With HSE06, corrected for spin-orbit coupling, we obtain for α-ZrW2O8 a theoretical band gap of 5.23 eV. When it is measured, the band gap is 4.0 eV.
Calculations on B1 RbBr with revTPSS yield a theoretical band gap of 4.69 eV. Experimentally, RbBr (Fm-3m) has a band gap of 7.4 eV (rocksalt).